DFT results

DFT-HSE06 run on HfO2 (hafnium oxide), slab model of the (100) surface, film thickness ~7 Å finished: EA = 1.56 eV
rVV10 run on 1T-tantalum disulfide in P-3m1, no. 164, two-dimensional (2D) nanosheet, number of layers: 1 finished: WF = 5.18 eV [lab value: TaS2 (P-3m1): work function = 5.2 eV]
DFT-PBEsol run on costibite cobalt antimony sulfide in Pmn21, no. 31, (100) slab, 5.4 Å thin film finished: magnetization M = 0.12 Bohr magnetons per atom
DFT-PBEsol run on corundum-type indium oxide, (0001) slab, 12.1 Å thin film finished: ionization energy = 6.39 eV [lab value: In2O3 (Ia-3): ionisation energy = 8.15 eV]
DFT-PBE run on ZnAl2 in P-3m1, Mg substituting for Zn, under -3% of biaxial strain in the (0001) plane ({111} on the underlying cubic axes), 1 in 9 finished: lattice constant a = 2.741 Å, unit-cell parameter c = 7.220 Å, average distance from the impurity site to the 12 nearest atoms = 2.838 Å, change in cell volume per atom = 0.680 %
DFT-PBE run on ordered Sc0.5Al0.5N in R-3m, no. 166, (10-10) slab, 5.3 Å thin film finished: ionization energy = 4.36 eV
rev-vdW-DF2 run on HfSnSe2Te2 in Pm, sheet, 1 layer finished: density of states within about 0.2 eV of the Fermi energy = 0.209 states/eV per atom
PBE+D3 run on ordered Ge0.5Si0.5O2 in P21/c, no. 14, (001) slab, 9.4 Å thin film finished: EA = 4.65 eV
MACE-MPA-0 (machine-learned potential) run on ScVSi2 in Pmn21, no. 31, Vac_Si^0 center (next to 4 Sc, 2 Si and 3 V), 32-atom supercell, referenced to the pure elements finished: ΔEf = 1.96 eV
DFT-PBE run on Sc5InN6 in Cmmm, C substituting for N (site 1 of 4), 1 in 12 (remark: doubtful) finished: net spin magnetization integrated over the cell = 0.178 Bohr magnetons, largest on-site spin moment = 0.040 Bohr magnetons
DFT (LDA) run on CoPtGeSi in Pmc21, no. 26, (010) slab, 18.1 Å thin film finished: density of states within about 0.2 eV of the Fermi energy = 0.334 states/eV per atom
DFT-PBE run on Li2PtSb in F-43m, no. 216, Li_Pt^0 center, calculated in a cell of 32 atoms finished: density of states within about 0.4 eV of the Fermi energy = 0.281 states/eV per atom
PET-MAD-S 1.6 (machine-learned potential) run on Ga3AsSb2 in P3m1, no. 156, P_Sb center (site 2 of 2), 1 out of 8 finished: substitutional energy = -0.37 eV
DFT-r2SCAN run on GaS (gallium(II) sulfide) in R3m, no. 160, two-dimensional (2D) nanosheet, thickness of 2 layers finished: ionization energy = 6.24 eV [lab value: GaS (P63/mmc): ionisation energy = 6.5 eV]
GFN1-xTB (tight binding) run on Al2GaP3 in Cmc21 finished: GaP–AlP mixing energy (P63mc endmembers as reference) = -42.67 meV per atom
DFT-PBEsol run on ordered Hf0.25Zr0.25Ti0.5O2 in Imm2, no. 44, (100) slab, 10.1 Å thin film finished: EA = 5.35 eV
SevenNet-0 (machine-learned potential) run on ordered InP0.8As0.2 in Imm2, no. 44 finished: Voigt–Reuss–Hill shear modulus = 26.88 GPa, E_Hill = 69.31 GPa, νH = 0.289, HV (empirical estimate) = 4.059 GPa, polycrystalline P-wave velocity = 4.360 km/s, speed of sound (shear waves, polycrystal) = 2.374 km/s
SevenNet-0 (machine-learned potential) run on ordered Cd0.5Zn2.5SO2 in P3m1, no. 156 finished: Voigt–Reuss–Hill shear modulus = 27.37 GPa, E_Hill = 74.40 GPa, C11 = 126.1 GPa, C12 = 71.59 GPa, C13 = 64.11 GPa, C33 = 140.1 GPa
PBE0@PBE run on rock-salt PbTe in Fm-3m, (110) surface, 13.6 Å film finished: calculated lowest direct bandgap = 1.836 eV [lab value: bulk PbTe (rocksalt, Fm-3m): smallest direct gap = 0.32 eV (300 K)]
r2SCAN+rVV10 run on NiAgCu2 in P21/m, no. 11 finished: density of states within about 0.2 eV of the Fermi energy = 0.497 states/eV per atom
DFT-PBEsol run on wurtzite aluminum arsenide in P63mc, no. 186, V_Al^0 center, calculated in a cell of 36 atoms finished: average outward displacement of the defect's nearest neighbors = -0.178 Å, maximum host-atom displacement Δr_max = 0.334 Å
DFT-PBE run on NiAs-type chromium monotelluride, (10-10) slab, 3.6 Å thin film finished: surface formation energy = 0.37 J m-2
DFT (LDA) run on Fe2CoNi in P4/mmm, no. 123, (110) slab, 4.0 Å thin film finished: density of states within about 0.2 eV of the Fermi energy = 0.949 states/eV per atom, spin polarization around the Fermi energy = -59.76 %, largest on-site spin moment = 2.741 Bohr magnetons
SCAN run on Tl2Te5 in I4/m, no. 87 finished: mean atomic volume = 35.7 Å³/atom